ScNbCS (R3m, No. 160), -2.4% uniaxial deformation along [0001] by DFT-r2SCAN => theoretical band gap 0.0 eV
LiIn (R-3m, No. 166) by MACE-MPA-0 (machine-learned potential) => total energy with respect to the Fd-3m structure 75.38 meV per atom
Ag (R-3m) by SCC-DFTB (tight binding) => volume per atom 19 Å3/atom; vs expt.: Ag (Fm-3m): volume = 16.87 Å³/atom (diffraction)
Zn4TeO7 (F-43m, No. 216) by PET-MAD-S 1.6 (machine-learned potential) => bulk modulus B_0 140 GPa
Fe3CoMn3 (Cm, No. 8), (100)-plane biaxial strain: +1%, cell clamped out of plane by DFT-PBEsol (remark: doubtful) => mean density of states in a window of roughly ±0.2 eV centred on E_F 1.590 states/eV per atom, E_strained − E_unstrained 4.421 meV per atom, mean biaxial stress (tension positive) 6.834 GPa
LaLuAl2O6 (P-3m1, No. 164) by MACE-MPA-0+D3(BJ) (machine-learned potential) => lowest ω_opt(Γ) (< 0 if imaginary) 85.83 cm^-1
Sc3P2 (P4/m, No. 83), -0.5% biaxial strain parallel to (001) by DFT-PBE => volume per atom 19 Å3/atom
Cd2HgS2Se (P3m1, No. 156), at p = 2 GPa by DFT-PBE (remark: doubtful: the gap is so narrow that the bands may be inverted) => harmonic mean of the directional hole effective masses 0.124 m_0